* LuO(NO3) (space group I-4): r²SCANh ε_s 4.6
* In4Rb9As7 (space group P-1): r²SCAN+rVV10 mass density 4.21 g/cc, formation energy with respect to competing phases 23 meV/atom, cohesive energy E_c 2.54 eV atom⁻¹
* AlZn2AgSe4 (space group I-42m): HSE κ_lat (a axis, 300 K, HSE06 BTE) 3.71 W m-1 K-1, κ_lat along the b axis at 300 K from the phonon Boltzmann equation in HSE06 3.71 W m-1 K-1, c-axis κ_l at T = 300 K obtained by solving the BTE at the HSE06 level 3.36 W m-1 K-1, HSE06 BTE mean free path Λ_50 at 50% thermal conductivity accumulation at 300 K 105.5 nm, Tr(κ_L)/3 of the isotope-pure crystal at 300 K from the phonon Boltzmann equation with HSE06 3.64 W m-1 K-1, 4-phonon scattering normalised by total scattering for heat-transporting modes at 300 K (phonon Boltzmann equation, HSE06 hybrid DFT) 19.0 %
* Zr2BeB3 (space group P6/mmm), (20-21) surface: r²SCAN vacuum work function 4.00 eV
* lithium metathiogermanate (Li2GeS3) (space group Imm2): r²SCAN+rVV10 mass density 2.55 g/cc, formation energy with respect to competing phases 15 meV/atom, cohesive energy E_c 3.77 eV atom⁻¹
* Lu3HfCu4Sn4 (space group P-43m): r²SCAN E_form -0.53 eV atom⁻¹
* NiGeO3 (space group R-3), temperature: 300: r²SCAN+U four-phonon contribution to the total scattering rate of heat-carrying phonons at 300 K (BTE, r2SCAN+U) 2.8 %, thermal-conductivity-weighted median phonon mean free path Λ_50 at 300 K (Boltzmann transport, r2SCAN with Hubbard U) 74.2 nm
* Au4Pd5Sm (space group Cmmm): r²SCAN r2SCAN electron-phonon resistivity at 300 K in the lowest-resistivity direction 7.23 μΩ cm, resistivity anisotropy ρ_max/ρ_min (r2SCAN) 1.58, phonon-limited resistivity at 77 K from the Ziman formula (r2SCAN) 1.77 μΩ cm, temperature coefficient of the phonon-limited resistivity at 300 K in r2SCAN 0.346 % per K, electron transport lifetime τ_tr at 300 K (Drude model, r2SCAN) 31.9 fs, ħω_p (r²SCAN) 4.16 eV
* Bi8SiF6 (space group I4mm): HSE06 with independent particles, at long wavelengths long-wavelength birefringence in the independent-particle approximation with HSE06 bands 0.026, n(0) (HSE06, IPA) 3.64
* BiSnLa (space group Cmcm): r²SCAN volume 31.6 Å^3/atom
* WC-type tantalum arsenide: r²SCAN bulk modulus 185 GPa
* NbTiCrO6 (space group P312): r²SCAN volume 10.4 Å^3/atom
* ZnAg2O2 (space group P2_1/c): derived from AMSET without the carriers' screening of phonons (r²SCAN's bands fitted to HSE06's, with spin-orbit coupling), and from the phonons' Boltzmann equation (r²SCAN) maximum n-type thermoelectric figure of merit at 900 K (κ_L scaled from 300 K) 0.51
* YbMg2Nb6O11 (space group P-3m1): r²SCAN E_form -2.69 eV atom⁻¹
* MgSi (space group P2_1/m): r²SCAN E_form -0.03 eV atom⁻¹
* Re4MoSi3 (space group I4/mcm): GGA-PBEsol E_form -0.21 eV atom⁻¹
* GaKSe2 (space group C2/c): revTPSS calculated min. direct gap 2.08 eV
* AlZn2Pt4Ti(111) (space group P4/mmm): GGA-PBEsol γ_surf 1.90 J m-2
* Sc3Si2B4 (space group P-62m), spin-orbit: if heavy: phonons alone in r²SCAN, at 300 K ρ_ph(300 K) from r2SCAN with any SOC correction 10.45 μΩ cm, electron mean free path λ at 300 K (r2SCAN, with any SOC correction) 16.9 nm
* GaLiAs4 (space group F222): G₀W₀@r²SCAN calculated E_g (G0W0, target gap for shifting the spectrum) 1.91 eV, calculated G₀W₀ gap 1.91 eV
* Ga2NiCu5S8 (space group Imm2): r²SCAN volume 17.8 Å^3/atom
* LaAsO (space group Cmcm): DFT-LDA E_form -2.49 eV atom⁻¹
* MgBa4Ge2N6(011) (space group Fddd): r²SCAN γ_surf 0.56 J m-2
* Ge3O3N2 (space group Pbam), wavelength: 248, thickness: 2000, diameter: 50, bias: 3, gap: HSE06, bands: semilocal: AMSET (on r²SCAN's bands) electron mobility in the photodiode 86.7 cm²/Vs, μ_p in the photodiode 5.1 cm²/Vs
* Ta2Ti2Sr3KO12 (space group P4/mmm): r²SCAN magnetization M 0.00 μB/atom
* MgHfAgB3 (space group P-3m1), (0001) surface: r²SCAN vacuum work function 3.90 eV
* NiBa2TeO6 (space group Fm-3m): harmonic phonons (r²SCAN+U, with PBEsol+U's Born charges) lowest q = 0 optical phonon wavenumber at the r2SCAN+U level (negative for an unstable mode) 127 cm⁻¹, r2SCAN+U maximum zone-center phonon frequency without the nonanalytic correction 705 cm⁻¹, min ω_ph(q) over cell-doubling q (r2SCAN+U, < 0 if imaginary) 86 cm⁻¹, largest imaginary phonon frequency (r2SCAN+U, reported as negative, 0 if none) 0 cm⁻¹, highest lattice vibrational frequency from r2SCAN with a Hubbard U correction 712 cm⁻¹, r²SCAN+U mean phonon frequency ⟨ω⟩ 305 cm⁻¹; vs experiment: NiBa2TeO6 (R-3m): highest zone-centre phonon = 752 cm⁻¹ (polycrystal, 300 K, Raman)
* PdMgS2 (space group C2/m): DFT-LDA magnetization M 0.00 μB/atom
* ScYLi2C2 (space group R3m): r²SCAN, from the elastic constants v_L (polycrystal) 7.09 km s⁻¹, S-wave velocity V_S of the polycrystalline aggregate 4.00 km s⁻¹, elastic Debye temperature 538 K
* La2PbS4(100) (space group I-42d): r²SCAN γ_surf 0.49 J m-2
* In3Li2Si2As (space group Imm2): r²SCAN with the gap of HSE06, with independent particles extinction coefficient k of the film at 365 nm 2.57, real part of the film's complex refractive index at 365 nm 4.01
* LuSc3Mo4C8 (space group P-3m1): r²SCAN volume 11.3 Å^3/atom